Calculated properties

Task: estimate the GGA-PBEsol result for Al5P2As3 in Imm2.
Answer: calculated Eg 1.28 eV

Task: estimate the LDA result for KNa3Ga6 in I4mm (-3% biaxial strain in the (001) plane).
Answer: ε⊥ (normal to the (001) plane) 1.424 %

Task: estimate the MACE-MPA-0 (machine-learned potential) result for GeHf2N4 in Pm, no. 6.
Answer: ΔHf -1.02 eV per atom

Task: estimate the LAK result for AlBNSb in R3m, no. 160 (remark: doubtful: it includes the strain energy of another functional's geometry).
Answer: ΔHf 0.15 eV per atom

Task: estimate the GGA-PBEsol result for an ultrathin sheet of MoSSe (in-plane εxx = εyy = +3%).
Answer: electron affinity 4.40 eV

Q: What does GGA-PBEsol give for Zr3Mo2N5 in R-3m (at 2 GPa)?
A: The ΔV/V0 is -0.655 %.

Q: What does GGA-PBEsol give for 3C-SiC in F-43m, no. 216?
A: The calculated Eg is 1.26 eV.
Measurements on SiC (F-43m) find a band gap of 2.39 eV (3C, 298 K).

Q: What does GGA-PBE give for the titanium oxide TiO2 in P42/mnm, no. 136 (cell parameters taken from GeO2) (remark: without LO-TO splitting)?
A: The ω_max(Γ) is 880 cm-1.
Experimentally, unstrained TiO2 (rutile, P42/mnm) has a highest zone-centre phonon of 826 cm⁻¹ (single crystal, B2g mode).

Q: What does r²SCAN+rVV10 give for tetragonal PbTiO3 in P4mm (remark: doubtful: it relaxed to a cell whose proportions differ from the given one's by over 8%)?
A: The V/N is 12.7 A^3/atom.
In experiments on it, the volume is 12.63 Å³/atom (diffraction).

Q: What does LDA give for the gallium phosphide GaP in P63/mmc, no. 194?
A: The V/N is 23.5 A^3/atom.
In experiments on GaP (F-43m), the volume is 20.24 Å³/atom (diffraction).

Task: estimate the rev-vdW-DF2 result for PtSeTe in P-6m2.
Answer: V/N 23.2 A^3/atom

Task: estimate the GGA-PBE result for GaBAsSb in R3m, no. 160.
Answer: isotropic aggregate VS 3.184 km/s and elastic Debye temperature θD 378.9 K

Q: What does GGA-PBEsol give for SnO2 in Fd-3m?
A: The calculated Eg is 1.61 eV.
As measured, SnO2 (phase not stated) has a band gap of 3.6 eV (macroscopic bulk).

Q: What does SevenNet-l3i5 (machine-learned potential) give for WNbCSi in R3m?
A: The frequency of the lowest Γ-point optical mode (negative values denote imaginary frequencies) is 129.6 cm-1.

Q: What does r²SCAN+rVV10 give for the calcium zirconium titanium oxide Ca2ZrTiO6 in I4/m, no. 87 (remark: doubtful)?
A: The average electron effective mass is 1.01 m_e.

Task: estimate the SCAN result for Ag3Au3Sn2 in Pm.
Answer: density of electronic states g(E) within roughly 0.2 eV on either side of the Fermi level 0.282 states/eV per atom

Q: What does GGA-PBEsol give for Ni2MnGa intermetallic in I4/mmm, no. 139 (uniaxial strain ∥ [100]: -3%)?
A: The net magnetic moment μ is 1.00 μB/atom.
When unstrained Ni2MnGa (Fm-3m) is measured, the saturation moment per atom is 1.05 μB.

Task: estimate the GGA-PBE result for an ultrathin sheet of nickel selenide NiSe (in-plane εxx = εyy = +2%).
Answer: density of electronic states g(E) within roughly 0.2 eV on either side of the Fermi level 1.181 states/eV per atom

Q: What does PBE0 give for In2CH2 in I-4m2, no. 119 (cell parameters taken from Y2CH2)?
A: The calculated minimum direct band gap is 2.194 eV.

Task: estimate the GGA-PBE result for the strontium nickel gallium silicide SrNi2GaSi in I4mm, no. 107 (cell parameters taken from BaNi2GaSi).
Answer: mean distance to the closest neighbouring atom 2.549 Å and Sr-site bond length averaged over the 22 nearest neighbours 3.681 Å

Task: estimate the r²SCAN result for the lanthanum titanium oxide LaTiO3 in P3m1, no. 156 (cell parameters taken from LaScO3).
Answer: density of states at the Fermi energy 0.411 states/eV per atom, electron spin polarization in an energy window around EF 100 % and highest spin moment of any atom 0.703 μB
Experimentally, unstrained LaTiO3 (Pnma) has an ordered moment of 0.45 μB (for Ti, 10 K, G-type antiferromagnet, powder neutron diffraction).

Task: estimate the GGA-PBE result for the tungsten molybdenum nitride WMoN2 in P63/mmc, no. 194 (ε_biax = +1.5% in the (0001) plane).
Answer: frequency of the lowest Γ-point optical mode (negative values denote imaginary frequencies) 72.78 cm-1

Q: What does LDA give for the magnesium tin oxide MgSnO3 in R32, no. 155 (uniaxial strain ∥ [11-20]: -2.4%)?
A: The E_strain is 4.529 meV atom⁻¹ and the applied uniaxial stress (σ > 0 for tension) is -5.416 GPa.

Q: What does GGA-PBEsol give for GeS in F-43m (at 2 GPa)?
A: The density of electronic states g(E) within roughly 0.2 eV on either side of the Fermi level is 0.261 states/eV per atom, the ⟨vF⟩ is 4.320 10⁵ m/s and the enthalpy referenced to the rock salt (B1) polymorph is 457.8 meV atom⁻¹.

Task: estimate the PET-OMat-S (machine-learned potential) result for CdZnSSe in P3m1 (+1% biaxial strain in the (0001) plane, other dimensions held).
Answer: E_strain 1.848 meV atom⁻¹ and average of the two in-plane principal stresses (tension taken as positive) 1.163 GPa

Task: estimate the HSE06@PBE result for a sheet of GaTe (+1.5% biaxial strain in its plane).
Answer: calculated Eg 2.06 eV

Q: What does LDA give for GeSiC2 in P3m1, no. 156?
A: The ΔHf is 0.08 eV per atom.

Task: estimate the WC result for the lead tin niobium oxide Pb2SnNb3O9 in P4/mmm, no. 123.
Answer: density of electronic states g(E) within roughly 0.4 eV on either side of the Fermi level 0.346 states/eV per atom

Task: estimate the r²SCAN result for IrPt3 intermetallic in P4/mmm, no. 123 (+2.4% shear deformation between [100] and [001]).
Answer: density of electronic states g(E) within roughly 0.2 eV on either side of the Fermi level 1.585 states/eV per atom

Task: estimate the r²SCAN result for LiMgPdSn intermetallic in F-43m, no. 216.
Answer: V/N 16.9 A^3/atom
As measured, LiMgPdSn (F-43m) has a volume of 16.54 Å³/atom (diffraction).

Task: estimate the MACE-MPA-0 (machine-learned potential) result for the strontium niobium ruthenium oxide Sr2NbRuO6 in C2/m, no. 12.
Answer: V/N 13.1 A^3/atom

Q: What does PET-OMat-S+D3(BJ) (machine-learned potential) give for Li4Cl3Br in C2/m, no. 12 (ε_biax = +2.4% in the (010) plane)?
A: The V/N is 17.4 A^3/atom.